When F6K2Pd (P-3m1) is measured, the volume is 14.68 Å³/atom (diffraction).
Q: What does HSE06 hybrid DFT give for F6K2Pd (P-3m1)?
A: The mean atomic volume is 15.3 Å3/atom.